DFT results

rVV10 gives C₂₀H₁₄N₂O₈ (P1̄) (at 2 GPa) (remark: without LO-TO splitting) a highest Γ-point phonon frequency of 3157 cm-1.
PET-MAD-S 1.6 (machine-learned potential) gives Ruddlesden–Popper Cd₂K₃F₇ (remark: without LO-TO splitting) a highest Γ-point phonon frequency of 461 cm-1.
MACE-MPA-0 (machine-learned potential) gives Rh₂MgBa₃O₈ (P3̄m1) (remark: without LO-TO splitting) a highest Γ-point phonon frequency of 647 cm-1.
DFT (r2SCAN) gives Au₃Nb₅ (P4/mmm) (remark: without LO-TO splitting) a highest Γ-point phonon frequency of 237 cm-1.
SevenNet-l3i5 (machine-learned potential) predicts that Sn₂ZrHfO₈ (Pm) (remark: without LO-TO splitting) has a highest Γ-point phonon frequency of 657 cm-1.
SevenNet-l3i5 (machine-learned potential) predicts that GaPdMg₂O₆ (R3) (remark: without LO-TO splitting) has a highest Γ-point phonon frequency of 607 cm-1.
PET-OMat-S (machine-learned potential) predicts that Co₂Sc₂Ge₃ (Cmcm) (remark: without LO-TO splitting) has a highest Γ-point phonon frequency of 298 cm-1.
DFT-PBEsol gives Sn₅C₄O (R3̄m) (remark: without LO-TO splitting) a highest Γ-point phonon frequency of 434 cm-1.
DFT-PBEsol predicts that SrO3 (P-421m) (remark: without LO-TO splitting) has a highest Γ-point phonon frequency of 889 cm-1.
DFT (r2SCAN) predicts that Bi₂NiMn₆ (P6̄2m) (remark: not the ground state; doubtful: it relaxed to a cell whose proportions differ from the given one's by over 8%; without LO-TO splitting) has a highest Γ-point phonon frequency of 242 cm-1.
hybrid DFT (HSE06) gives OsSrF₆ (R3̄) (remark: without LO-TO splitting) a highest Γ-point phonon frequency of 646 cm-1.
HSE12 gives MoBaS₃ (Pm3̄m) (remark: without LO-TO splitting) a highest Γ-point phonon frequency of 338 cm-1.
MACE-MPA-0 (machine-learned potential) predicts that Pb₃ZnSe₂Te₂ (Cmmm) (remark: without LO-TO splitting) has a highest Γ-point phonon frequency of 138 cm-1.
PET-OMat-S (machine-learned potential) predicts that LuCo (R-3m) (remark: without LO-TO splitting) has a highest Γ-point phonon frequency of 176 cm-1.
PET-OMat-S (machine-learned potential) gives MoSi7C8 (P3m1) (remark: without LO-TO splitting) a highest Γ-point phonon frequency of 897 cm-1.
rVV10 gives SnMgSeTe (P3m1) (remark: without LO-TO splitting) a highest Γ-point phonon frequency of 278 cm-1.
DFT-PBEsol gives RhKCs₂Cl₆ (Fm3̄m) (remark: without LO-TO splitting) a highest Γ-point phonon frequency of 328 cm-1.
GFN1-xTB (tight binding) gives Sn₃Si₂ (Imma) (remark: without LO-TO splitting) a highest Γ-point phonon frequency of 423 cm-1.
SevenNet-0 (machine-learned potential) gives Al₃CuIr₄ (Pmmm) (remark: without LO-TO splitting) a highest Γ-point phonon frequency of 321 cm-1.
DFT-PBEsol gives CrMo3C2N2 (P3m1) (remark: without LO-TO splitting) a highest Γ-point phonon frequency of 721 cm-1.
DFT-PBEsol gives Sb₂Te₃ (R3̄c) (remark: without LO-TO splitting) a highest Γ-point phonon frequency of 151 cm-1. As measured, Sb2Te3 (rhombohedral, R-3m) has a highest zone-centre phonon of 165 cm⁻¹ (Raman spectroscopy).
PET-OMat-S (machine-learned potential) predicts that NbTi₂Sb (Ama2) (remark: without LO-TO splitting) has a highest Γ-point phonon frequency of 284 cm-1.
PET-OMAD-S (machine-learned potential) predicts that Sn₂Ru₃VNb (R3m) (remark: without LO-TO splitting) has a highest Γ-point phonon frequency of 257 cm-1.
MACE-MPA-0 (machine-learned potential) predicts that PbSi₆CGe₆ (R3m) (remark: without LO-TO splitting) has a highest Γ-point phonon frequency of 468 cm-1.
DFT-PBEsol predicts that OsZr₂Si₂ (C2/m) (remark: without LO-TO splitting) has a highest Γ-point phonon frequency of 449 cm-1.
PET-OMAD-S (machine-learned potential) predicts that KBaMo6Se6 (P-6) (remark: without LO-TO splitting) has a highest Γ-point phonon frequency of 275 cm-1.
PET-OMAD-S (machine-learned potential) predicts that In₂Hf₂C (R3̄m) (remark: without LO-TO splitting) has a highest Γ-point phonon frequency of 608 cm-1.
MACE-MPA-0+D3(BJ) (machine-learned potential) gives GeHBr3 (P63) (remark: without LO-TO splitting) a highest Γ-point phonon frequency of 2082 cm-1.
DFT-PBEsol gives pyrite-type MgTe2 (Pa-3) (remark: without LO-TO splitting) a highest Γ-point phonon frequency of 226 cm-1.
DFT (r2SCAN) predicts that CuCoMnV (Pmmm) (remark: doubtful; without LO-TO splitting) has a highest Γ-point phonon frequency of 299 cm-1.
PET-OMat-S (machine-learned potential) predicts that V2Pt3 (Cmcm) (remark: without LO-TO splitting) has a highest Γ-point phonon frequency of 239 cm-1.
DFT-PBEsol predicts that LuTlTe₂ (P6₃/mmc) (remark: without LO-TO splitting) has a highest Γ-point phonon frequency of 157 cm-1.